compound & symmetry & system & method & computed smallest direct gap [eV] & experimental value \\
\hline
Ge2HfZrO6 & R3m & - & GGA-PBEsol & 3.568 & - \\
wurtzite cuprous iodide & - & - & PBE0 & 2.725 & CuI (F-43m): band gap = 3.12 eV \\
InScN2 & P3m1 & on the lattice of InAlN2 & HSEsol & 2.958 & - \\
ordered Ge0.75Si0.25 & Pmn2_1 & - & GW (G0W0 from PBE) & 0.621 & - \\
h-boron nitride & - & at p = 4.5 GPa & HSE06@PBE & 4.457 & BN (hexagonal (h-BN), P63/mmc): smallest direct gap = 6.45 eV (film, doped, 300 K, photocurrent excitation spectroscopy) \\
yttrium orthotantalate & I-4m2 & fixed ScTaO4 cell & PBE0 & 5.370 & unstrained YTaO4 (C2/c): band gap = 5.0 eV (transmittance) \\
ordered Sn0.2Si0.8C & P3m1 & - & HSE06@PBE & 3.511 & - \\
HfGe2SiO8 & Pmmm & - & HSE06@PBE & 3.459 & - \\